Task: estimate the r2SCAN result for TiIrCo4 [F-43m] (remark: doubtful).
Answer: power reflection coefficient at 589 nm 60.27 %, refractive index n (λ = 589 nm) 3.196, extinction coefficient at 589 nm 3.817, refractive index n (λ = 193 nm) 0.979 and extinction coefficient at 193 nm 2.073

Task: estimate the PBEsol result for Ga substituting for Au (next to 4 In and 4 Sb) in Au3In3BiSb2 [P3m1] (1 in 12) (remark: doubtful).
Answer: near-Fermi-level density of states (DOS, window half-width ≈ 0.4 eV) 0.427 states/eV per atom

Task: estimate the HSE06 result for substitutional Mo on the Si site (site 1 of 3) in BaSi2 [Pnma] (1/16 substitution) (remark: doubtful).
Answer: calculated largest energy gap near the Fermi level 0.434 eV, calculated electronic gap between occupied and empty levels 0.434 eV and total magnetization of the cell 2 μ_B
In the lab, undoped BaSi2 (orthorhombic, BaSi2 type, Pnma) shows a band gap of 1.3 eV (300 K, indirect; one of two listed values).

Q: What does r2SCAN give for Co2PtNi4(010) [Imm2] (7.0 Å thick film)?
A: The total magnetic moment per atom is 1.03 μB per atom.

Task: estimate the r2SCAN result for Ta2Nb2TiC5 [C2/m].
Answer: cell parameter a 5.453 Å, b-axis length 3.147 Å, lattice constant c 12.96 Å, mass density 9.889 g/cc, mean NN distance 2.215 Å and Ti–neighbour distance averaged over the 6 closest atoms 2.199 Å

Task: estimate the PET-OMAD-S (machine-learned potential) result for HfTiZnN [Cmcm].
Answer: Hill shear modulus 93.58 GPa, modulus of elasticity (Hill average) 231.8 GPa, polycrystalline Poisson's ratio ν (Hill average) 0.238, polycrystalline longitudinal sound velocity 5.358 km s⁻¹, speed of sound (shear waves, polycrystal) 3.140 km s⁻¹ and elastic-constant Debye temperature TD 436.7 K

Task: estimate the r2SCAN result for Na2Li2NpO5 [Cm].
Answer: E_form -2.51 eV per atom

Task: estimate the r2SCAN result for BaGaP2O8 [P-3].
Answer: cell parameter a 4.961 Å and lattice constant c 7.456 Å

Q: What does HSE06 give for a neutral native Ni interstitial in Ca2Pd3NiAs4 [P-4m2] (pure-element reservoirs, 30-atom supercell) (remark: doubtful: it includes the strain energy of another functional's geometry)?
A: The energy of formation is 0.64 eV.

Task: estimate the r²SCAN+rVV10 result for neutral antisite S on the Se sublattice (site 2 of 4) in Pb8SSe7 [Pmmm] (pure-element reservoirs, 32-atom supercell).
Answer: energy of formation -0.08 eV

Task: estimate the PBEsol+DMFT result for MnAu2Ag6 [P-1].
Answer: largest long-lived d-shell local moment in the paramagnetic state 3.830 μ_B and max. d-shell μ_inst 3.906 μ_B

Task: estimate the LDA result for a neutral W vacancy (site 1 of 2) in W2MoAl3N6 [P3m1] (48-atom cell) (remark: doubtful: the cells may differ in a second way, such as a distortion that only some of them made, so their differences needn't come from the stated change).
Answer: near-Fermi-level density of states (DOS, window half-width ≈ 0.4 eV) 0.414 states/eV per atom, total magnetization of the cell 0.000 μ_B and largest on-site spin moment 0.000 μ_B

Task: estimate the r²SCAN+D3(BJ) result for substitutional Cd on the vanadium site (site 2 of 2) in V2TiMoS8 [Pmm2] (1/4 substitution).
Answer: near-Fermi-level density of states (DOS, window half-width ≈ 0.4 eV) 0.419 states/eV per atom, spin polarization near the Fermi level 42.80 %, total magnetization of the cell 5.28 μ_B and largest on-site spin moment 0.996 μ_B

Task: estimate the HSEsol result for HfTiGe4(110) [C2/m] (5.9 Å thick film).
Answer: near-Fermi-level density of states (DOS, window half-width ≈ 0.2 eV) 0.359 states/eV per atom

Q: What does vdW-DF3-opt1 give for V5RhPt4(110) [P4/mmm] (7.6 Å thick film)?
A: The work function Φ is 5.01 eV.

Task: estimate the r2SCAN result for a neutral Rh-on-Zn antisite (next to 4 Rh and 8 Zn) in RhCu2Zn5 [C2/m] (32-atom cell).
Answer: average outward breathing displacement of the defect's nearest neighbours -0.003 Å and largest atomic shift in the host crystal 0.155 Å

Q: What does HSE06 give for MgB2C2 [Pnnm]?
A: The cell parameter a is 4.607 Å, the b-axis length is 7.223 Å, the lattice constant c is 2.759 Å, the mass density is 2.530 g/cc, the mean NN distance is 1.717 Å and the shortest interatomic distance is 1.565 Å.

Task: estimate the r2SCAN result for La4PSbAs2 [Cmmm].
Answer: Sb–neighbour distance averaged over the 6 closest atoms 3.210 Å

Q: What does SG4 give for substitutional Nb on the vanadium site in Ti2V2GeSi [P4mm] (1/8 substitution) (remark: doubtful: it includes the strain energy of another functional's geometry)?
A: The ΔE_sub is 0.34 eV.

Q: What does HSE06 give for Ga2PSb [P1]?
A: The calculated largest energy gap near the Fermi level is 1.051 eV and the calculated electronic gap between occupied and empty levels is 1.051 eV.

Q: What does r²SCAN+SOC give for SnSi3C2Ge2 [Fmm2]?
A: The near-Fermi-level density of states (DOS, window half-width ≈ 0.4 eV) is 0.237 states/eV per atom.

Task: estimate the HSE06 result for the (100) surface of CdZn4S5 [Imm2] (3.8 Å film).
Answer: calculated band gap Eg 3.73 eV
Experimentally, CdZn4S5 (alloy, F-43m) has a band gap of 3.25 eV (film, 190 nm, optical absorption).

Q: What does HISS give for NaCdAs(110) [F-43m] (13.8 Å thick film) (remark: doubtful: it includes the strain energy of another functional's geometry)?
A: The surface energy γ is 0.39 J/m².

Q: What does SCAN give for Ge3Si [Cm]?
A: The calculated largest energy gap near the Fermi level is 0.613 eV and the calculated electronic gap between occupied and empty levels is 0.613 eV.

Task: estimate the HSE06 result for neutral antisite Rh on the Ti sublattice in TiRh7 [Fm-3m] (32-site supercell, μ_Ti at the Ti-rich limit) (remark: doubtful: it includes the strain energy of another functional's geometry).
Answer: energy of formation 3.85 eV

Q: What does r²SCAN+D3(BJ)-ATM+SOC give for Pt2CuZn [P4/mmm]?
A: The near-Fermi-level density of states (DOS, window half-width ≈ 0.4 eV) is 0.510 states/eV per atom.

Task: estimate the r2SCAN result for Ca2Pt2SiGe5 [Amm2].
Answer: volume 19.4 A^3/atom

Task: estimate the SCAN+rVV10 result for CrAsTe [Pca21] (remark: doubtful: it includes the strain energy of another functional's geometry).
Answer: E_form -0.31 eV per atom

Q: What does HSE06+D3(BJ) give for a sheet of VPdTe4 [Cm] (1 layer thick)?
A: The total magnetic moment per atom is 0.18 μB per atom.

Q: What does PBEsol give for MgRh2Si [Cmcm]?
A: The lowest zone-centre optic mode frequency (negative when imaginary) is 115.9 cm^-1.

Task: estimate the r2SCAN result for a (100) film of Pd8CuIn2 (ca. 13 Å thick, in the ordered crystal's own setting).
Answer: near-Fermi-level density of states (DOS, window half-width ≈ 0.2 eV) 0.525 states/eV per atom

Q: What does PBEsol give for Mn3Sn [P63/mmc]?
A: The cell parameter a is 5.367 Å and the lattice constant c is 4.247 Å.